First-principles data

* alpha-PbO2-type SnO2 in Pbcn, +5.4% shear strain between [010] and [100]: DFT (PBEsol) (remark: doubtful) average electronic part of the relative permittivity 4.862, orientationally averaged refractive index in the long-wavelength limit 2.205; vs observed: unstrained SnO2 (P42/mnm): refractive index 1.997 (at 589 nm); unstrained SnO2 (rutile, P42/mnm): electronic permittivity 4 (directional average)
* Ba2In2O5 in Ima2: r2SCAN+D4 average electronic part of the relative permittivity 4.160, orientationally averaged refractive index in the long-wavelength limit 2.039
* In2S3 in R-3: DFT (PBEsol) (remark: doubtful) average electronic part of the relative permittivity 8.750, orientationally averaged refractive index in the long-wavelength limit 2.958; vs observed: In2S3 (I41/amd): electronic permittivity 6.5; In2S3 (γ, P-3m1): refractive index 2.84 (300 K, Sb-doped)
* Mg3N2 in R-3c: DFT (PBEsol) (remark: doubtful) average electronic part of the relative permittivity 6.239, orientationally averaged refractive index in the long-wavelength limit 2.498; vs observed: Mg3N2 (Ia-3): refractive index 2.3 (film, at 886 nm, spectroscopic ellipsometry)
* ScLuO3 in P-6m2: DFT (LDA) average electronic part of the relative permittivity 3.943, orientationally averaged refractive index in the long-wavelength limit 1.986, refractive index difference ne − no 0.341
* C in Fd-3m, -1.5% biaxial strain in the (110) plane: DFT (LDA) average electronic part of the relative permittivity 5.758, orientationally averaged refractive index in the long-wavelength limit 2.400; vs observed: unstrained C (diamond, Fd-3m): electronic permittivity 5.66 (square of optical refractive index), refractive index 2.417 (white light)
* LiLuSi2O6 in R-3: r2SCAN+D3(BJ)-ATM average electronic part of the relative permittivity 3.126, orientationally averaged refractive index in the long-wavelength limit 1.768, refractive index difference ne − no 0.120
* Li2BF5 in I4_1/amd, #141: r2SCAN+D3(BJ) average electronic part of the relative permittivity 1.847, orientationally averaged refractive index in the long-wavelength limit 1.359, refractive index difference ne − no -0.010
* MgZnSSe in Cc, #9: SG4 average electronic part of the relative permittivity 5.446, orientationally averaged refractive index in the long-wavelength limit 2.334
* SnPbAuI7 in P1: DFT (r2SCAN) (remark: doubtful) average electronic part of the relative permittivity 7.140, orientationally averaged refractive index in the long-wavelength limit 2.672
* SrCaSF2 in I4mm, #107, 1/1 superlattice: DFT (PBEsol) average electronic part of the relative permittivity 3.866, orientationally averaged refractive index in the long-wavelength limit 1.966, refractive index difference ne − no -0.165
* MgTiN2 in Pmmn: DFT (PBEsol) (remark: doubtful) average electronic part of the relative permittivity 10.02, orientationally averaged refractive index in the long-wavelength limit 3.165
* BaTa2S6 (barium tantalum sulfide) in P-31m, #162: DFT (LDA) (remark: doubtful) average electronic part of the relative permittivity 9.726, orientationally averaged refractive index in the long-wavelength limit 3.119
* Ca3SrTaNbO9 in P3m1, #156: DFT (PBEsol) average electronic part of the relative permittivity 3.919, orientationally averaged refractive index in the long-wavelength limit 1.980, refractive index difference ne − no -0.172
* LiGaSSe in I2_12_12_1, #24: DFT (r2SCAN) average electronic part of the relative permittivity 4.968, orientationally averaged refractive index in the long-wavelength limit 2.229
* ZrTiGe2O8 in I-4, #82: DFT (PBEsol) average electronic part of the relative permittivity 5.798, orientationally averaged refractive index in the long-wavelength limit 2.408
* Sc2In2AlN5 (scandium indium aluminum nitride) in R3m, #160: EV93 average electronic part of the relative permittivity 8.225, orientationally averaged refractive index in the long-wavelength limit 2.868, refractive index difference ne − no -0.035
* LiYTe2 (lithium yttrium telluride) in I4_1/amd, #141: r2SCAN+D3(BJ)-ATM (remark: doubtful) average electronic part of the relative permittivity 7.820, orientationally averaged refractive index in the long-wavelength limit 2.796
* Al2S2Se in I4_1md, #109: AK13 average electronic part of the relative permittivity 3.817, orientationally averaged refractive index in the long-wavelength limit 1.954, refractive index difference ne − no -0.039
* 3C-silicon carbide in F-43m, #216, +1.5% [110]/[001] shear strain: AK13 average electronic part of the relative permittivity 6.389, orientationally averaged refractive index in the long-wavelength limit 2.528; vs observed: unstrained SiC (zincblende, F-43m): electronic permittivity 6.48; unstrained SiC (β, F-43m): refractive index 2.63 (at 589 nm)
* Sr2PtO4 (strontium platinum oxide) in Cmmm, #65: DFT (PBEsol) (remark: doubtful) average electronic part of the relative permittivity 4.317, orientationally averaged refractive index in the long-wavelength limit 2.078
* CaLaAsSe in R3m: DFT (PBEsol) (remark: doubtful) average electronic part of the relative permittivity 10.10, orientationally averaged refractive index in the long-wavelength limit 3.178
* BeHgZn2S4 (beryllium mercury zinc sulfide) in R3m, #160, +1.5% [1-100] uniaxial strain, lateral dimensions fixed: DFT (PBEsol) (remark: doubtful) average electronic part of the relative permittivity 6.816, orientationally averaged refractive index in the long-wavelength limit 2.611
* Ga3BP4 in R3m, #160, +1% uniaxial deformation along [0001]: r2SCAN+D3(BJ)-ATM (remark: doubtful) average electronic part of the relative permittivity 9.609, orientationally averaged refractive index in the long-wavelength limit 3.100
* Hf-Pd-Pb compound HfPdPb in F-43m, #216: DFT (PBEsol) (remark: doubtful) average electronic part of the relative permittivity 21.92, lattice thermal conductivity at 300 K, averaged over x, y and z 9.830 W/(m·K), κl,avg (300 K, no isotope scattering) 9.893 W/(m·K), orientationally averaged refractive index in the long-wavelength limit 4.681
* PbMg3SeTe3 in Pmm2: EV93 average electronic part of the relative permittivity 5.665, orientationally averaged refractive index in the long-wavelength limit 2.380
* Cs2TeSOF4 in Cm, #8: r2SCAN+D4 average electronic part of the relative permittivity 2.572, orientationally averaged refractive index in the long-wavelength limit 1.604
* Cs2AgAuTiS4 in C222, #21: DFT (r2SCAN) average electronic part of the relative permittivity 4.945, orientationally averaged refractive index in the long-wavelength limit 2.224
* Rb2ZrF4Cl2 in C2/m, #12: r2SCAN+D3(BJ) average electronic part of the relative permittivity 2.333, orientationally averaged refractive index in the long-wavelength limit 1.527
* Rb2LiIrI2Br4 in C2/m, #12: DFT (r2SCAN) average electronic part of the relative permittivity 3.457, orientationally averaged refractive index in the long-wavelength limit 1.859
* Zr2Pt2GeSn in R3m: DFT (PBEsol) (remark: doubtful) average electronic part of the relative permittivity 17.27, orientationally averaged refractive index in the long-wavelength limit 4.155
* orthorhombic barium disilicide, -1% uniaxial deformation along [010]: DFT (PBEsol) (remark: doubtful) average electronic part of the relative permittivity 14.17, orientationally averaged refractive index in the long-wavelength limit 3.764